Simulation summary

Q: What does r²SCAN give for InGa2AlO6 in Cm, monoclinic (+2% uniaxial deformation along [010])?
A: The electron effective mass m* is 0.28 m0.

Experimentally, unstrained WO3 (P21/c) has an electron mass of 0.9 m_e (298 K, approximate value).
Q: What does GGA-PBE give for WO3 in Pm-3m (+1% biaxial strain in the (001) plane) (remark: doubtful)?
A: The electron effective mass m* is 0.25 m0.

Q: What does GGA-PBEsol give for Ba3SrMo4O16 in P1, triclinic ((010) biaxial strain, ε = -0.75%) (remark: doubtful)?
A: The electron effective mass m* is 2.47 m0.

Q: What does PBEsol+D3(BJ) give for a nanosheet of AlSe (aluminum monoselenide) (+1.5% uniaxial strain along the shortest lattice vector)?
A: The electron effective mass m* is 0.32 m0.

Task: estimate the GGA-PBEsol result for Sn2GeSiO8 in C2, monoclinic ((001) biaxial strain, ε = -1%).
Answer: electron effective mass m* 0.45 m0

Q: What does GFN1-xTB (tight binding) give for Ge3Si11 in Imm2, orthorhombic (at 6 gigapascals) (remark: doubtful: the gap is so narrow that the bands may be inverted)?
A: The electron effective mass m* is 0.43 m0.

Q: What does optB88-vdW give for CaFCl in P4/nmm, tetragonal ((001) biaxial strain, ε = +1.5%)?
A: The electron effective mass m* is 0.79 m0.

Task: estimate the rev-vdW-DF2 result for Ta2O5 in Cmmm (-0.5% biaxial strain in the (001) plane) (remark: doubtful).
Answer: electron effective mass m* 0.40 m0

Q: What does GGA-PBEsol give for ScAlO3 in R3m (+2% uniaxial strain along [11-20], other dimensions held) (remark: doubtful)?
A: The electron effective mass m* is 1.52 m0.

As measured, SrTiO3 (Pm-3m) has an electron mass of 1.8 mₑ (roughly, a density-of-states mass, at light doping, below 9 K, from the electronic specific heat, on Nb-doped single crystals).
Task: estimate the WC result for cubic perovskite strontium titanium oxide.
Answer: electron effective mass m* 0.53 m0

Task: estimate the r2SCAN+rVV10 result for Ca2ScVO6 in I4/m, tetragonal ((001) biaxial strain, ε = -1%).
Answer: electron effective mass m* 1.07 m0

Task: estimate the GGA-PBE result for Ag5PS4Cl2 in Amm2, orthorhombic ((010) biaxial strain, ε = -0.8%).
Answer: electron effective mass m* 0.23 m0

Task: estimate the r²SCAN result for Zn6SSe5 in Cm, monoclinic.
Answer: electron effective mass m* 0.14 m0

Task: estimate the GLLB-SC result for Hf2TiGeO8 in P2, monoclinic (+1.5% uniaxial deformation along [001]) (remark: doubtful).
Answer: electron effective mass m* 1.73 m0

Task: estimate the PBE+D4 result for Sb4AlGaN6 in Cm, monoclinic.
Answer: electron effective mass m* 1.13 m0

Task: estimate the GFN1-xTB (tight binding) result for GeSi2N4 in Pm, monoclinic ((100) biaxial strain, ε = -1.6%).
Answer: electron effective mass m* 1.20 m0